Task: estimate the GW (G₀W₀@PBE) result for hexagonal gallium nitride (+3% (11-20) biaxial strain, out-of-plane dimension fixed).
Answer: calculated smallest direct gap 2.045 eV
As measured, unstrained GaN (2H, P63mc) has a band gap of 3.39 eV (direct).

Q: What does r²SCAN+rVV10 give for calcite-type gallium borate?
A: The calculated smallest direct gap is 5.104 eV.

Q: What does PBE give for HfSiC2 in P63mc?
A: The calculated smallest direct gap is 1.100 eV.

Q: What does LDA give for BaSnO2 in P4mm (remark: doubtful: it relaxed to a cell whose proportions differ from the given one's by over 8%)?
A: The calculated smallest direct gap is 1.048 eV.

Q: What does PBE0 give for InAl5As6 in P3m1?
A: The calculated smallest direct gap is 2.611 eV.

Q: What does HSE06@PBE give for a 2D form of NbOBrI (isotropic in-plane strain of +3%)?
A: The calculated smallest direct gap is 2.112 eV.

Task: estimate the PBEsol result for InGaN2 in P3m1 ((0001) plane strained biaxially by -1.2%).
Answer: calculated smallest direct gap 0.171 eV
When In0.5Ga0.5N (alloy, wurtzite, P63mc) is measured, the band gap is 1.75 eV (film, 295 K, optical absorption).

Task: estimate the PBEsol0 result for Ga2AlBAs4 in Pm (uniaxial strain ∥ [100]: -0.75%).
Answer: calculated smallest direct gap 2.006 eV